Calculations on orthorhombic Rb2MgGeCl6 in Pmc21, orthorhombic with r2SCAN+rVV10 yield an atomic volume of 26.6 A^3/atom.
Calculations on Ba3Pt2Sb2 in R-3m with r2SCAN+rVV10 yield an atomic volume of 36.7 A^3/atom.
Calculations on monoclinic BTON in Cc, monoclinic with r2SCAN meta-GGA yield an atomic volume of 14.0 A^3/atom.
Calculations on tetragonal SrZn2Si2 in I4/mmm, tetragonal with r2SCAN meta-GGA yield an atomic volume of 19.0 A^3/atom.
Calculations on hexagonal Zr3Ir2PtGa3 in P-62m, hexagonal with r2SCAN meta-GGA yield an atomic volume of 17.3 A^3/atom.
Calculations on CaBrCl in Pca21 with r2SCAN meta-GGA yield an atomic volume of 28.1 A^3/atom.
With optB86b-vdW, we obtain for GeAs2Te4 in R-3m an atomic volume of 27.8 A^3/atom.
With r2SCAN meta-GGA, we obtain for tetragonal Li2CaTa2O7 in I4/mmm, tetragonal an atomic volume of 11.7 A^3/atom.
With r2SCAN meta-GGA, we obtain for rhombohedral VCrB4 in R-3m, rhombohedral an atomic volume of 7.8 A^3/atom.
With r2SCAN meta-GGA, we obtain for tetragonal Th5ScSi4 in P4/m, tetragonal an atomic volume of 24.9 A^3/atom.
Calculations on Zn(OH)F in Pnma with r2SCAN meta-GGA yield an atomic volume of 9.3 A^3/atom. Experimentally, Zn(OH)F (Pnma) has a volume of 9.38 Å³/atom (diffraction).
Calculations on monoclinic NaMg4AlP4 in C2/m, monoclinic (without spin polarization) with r2SCAN meta-GGA yield an atomic volume of 19.9 A^3/atom.
With r2SCAN+rVV10, we obtain for KTaNbO5 in Amm2 an atomic volume of 12.4 A^3/atom.
With HSE06+D3, we obtain for monoclinic SbAsO4 in P21/m, monoclinic an atomic volume of 14.5 A^3/atom. When it is measured, the volume is 14.65 Å³/atom (diffraction).
With r2SCAN meta-GGA, we obtain for tetragonal MgZrS2 in P4/mmm, tetragonal an atomic volume of 18.0 A^3/atom.
Calculations on orthorhombic Zn2(NH2)F3 in P2221, orthorhombic with r2SCAN+rVV10 yield an atomic volume of 11.0 A^3/atom.